Calculations on Lu<sub>2</sub>Co<sub>3</sub>Ru<sub>3</sub>B<sub>4</sub> (Cmmm) with MACE-MPA-0 (machine-learned potential) yield a ΔE<sub>f</sub> of -0.50 eV per atom.

With DFT (r2SCAN), we obtain for Ga<sub>6</sub>P<sub>3</sub>As<sub>2</sub>Sb (P3m1) a ΔE<sub>f</sub> of -0.40 eV per atom.

Calculations on InAl2N3 (Cmc21) with PBE+D3(BJ) (remark: doubtful: it includes the strain energy of another functional's geometry) yield a ΔE<sub>f</sub> of -1.07 eV per atom.

Calculations on InAlS<sub>3</sub> (P6<sub>3</sub>/mmc) with PET-OMAD-S (machine-learned potential) yield a ΔE<sub>f</sub> of -0.77 eV per atom.

With DFT-PBE, we obtain for Si<sub>2</sub>P<sub>2</sub>O (Cmc2<sub>1</sub>) a ΔE<sub>f</sub> of -0.80 eV per atom.

With WC, we obtain for 1T-hafnium diselenide (P-3m1) (remark: doubtful: it includes the strain energy of another functional's geometry) a ΔE<sub>f</sub> of -1.34 eV per atom.

Calculations on Rh<sub>2</sub>GeSi (Pmn2<sub>1</sub>) with DFT-PBE yield a ΔE<sub>f</sub> of -0.65 eV per atom.

Calculations on Ge<sub>3</sub>Si<sub>3</sub>N<sub>8</sub> (Cc) with DFT (r2SCAN) (remark: doubtful: it includes the strain energy of another functional's geometry) yield a ΔE<sub>f</sub> of -0.71 eV per atom.

With DFT-PBEsol, we obtain for titanium dioxide (TiO<sub>2</sub>) (P3<sub>1</sub>21) a ΔE<sub>f</sub> of -3.13 eV per atom. Measurements on TiO2 (P42/mnm) find a formation enthalpy of -943.9 kJ/mol, or -3.261 eV/atom (298 K, CODATA review of thermochemical data).

With DFT-PBEsol, we obtain for IrO2 (P42/mnm) a ΔE<sub>f</sub> of -0.88 eV per atom. Measurements on it find a formation enthalpy of -242 kJ/mol (tetragonal).

Calculations on Sc<sub>2</sub>Ta<sub>2</sub>Al<sub>3</sub>GaSi<sub>4</sub> (C2) with PET-OMAD-S (machine-learned potential) yield a ΔE<sub>f</sub> of -0.36 eV per atom.

With DFT-PBEsol, we obtain for Fe3Ni2 (C2/m) a ΔE<sub>f</sub> of 0.03 eV per atom.

With r2SCAN+D3(BJ), we obtain for Hf<sub>2</sub>TiSe<sub>4</sub>Te<sub>2</sub> (P3m1) a ΔE<sub>f</sub> of -1.29 eV per atom.

With SevenNet-0+D3(BJ) (machine-learned potential), we obtain for Ca12BiP2Sb3O3 (Fmm2) a ΔE<sub>f</sub> of -1.71 eV per atom.

Calculations on TiNiGe2 (Pmn21) with DFT-PBEsol yield a ΔE<sub>f</sub> of -0.40 eV per atom.

Calculations on InGaSSe (R3m) with r2SCAN+D4 (remark: doubtful: it includes the strain energy of another functional's geometry) yield a ΔE<sub>f</sub> of -0.67 eV per atom.

With DFT (r2SCAN), we obtain for TiZrCN (P4mm) a ΔE<sub>f</sub> of -1.49 eV per atom.

Calculations on zinc silicon nitride (ZnSiN<sub>2</sub>) (R3m) with DFT (LDA) (remark: doubtful: it includes the strain energy of another functional's geometry) yield a ΔE<sub>f</sub> of -0.97 eV per atom.

Calculations on Ru4AlGe3 (Im-3m) with PET-OMAD-S (machine-learned potential) yield a ΔE<sub>f</sub> of -0.44 eV per atom.

With PET-OMat-S+D3(BJ) (machine-learned potential), we obtain for a 2D slab of PbCdTe<sub>2</sub> (R3m) (1 layer) a ΔE<sub>f</sub> of -0.05 eV per atom.

With DFT-PBEsol, we obtain for La<sub>4</sub>AgAuCu<sub>2</sub>Se<sub>8</sub> (P2) a ΔE<sub>f</sub> of -1.30 eV per atom.

Calculations on HfSn<sub>3</sub>Se<sub>2</sub>S<sub>6</sub> (C2/m) with DFT-PBEsol (remark: doubtful: it includes the strain energy of another functional's geometry) yield a ΔE<sub>f</sub> of -0.65 eV per atom.

With DFT-PBE, we obtain for NbMn<sub>2</sub>Al (Fm-3m) a ΔE<sub>f</sub> of -0.28 eV per atom.

With DFT (LDA), we obtain for BaSrZr2O6 (P4/mmm) a ΔE<sub>f</sub> of -3.67 eV per atom.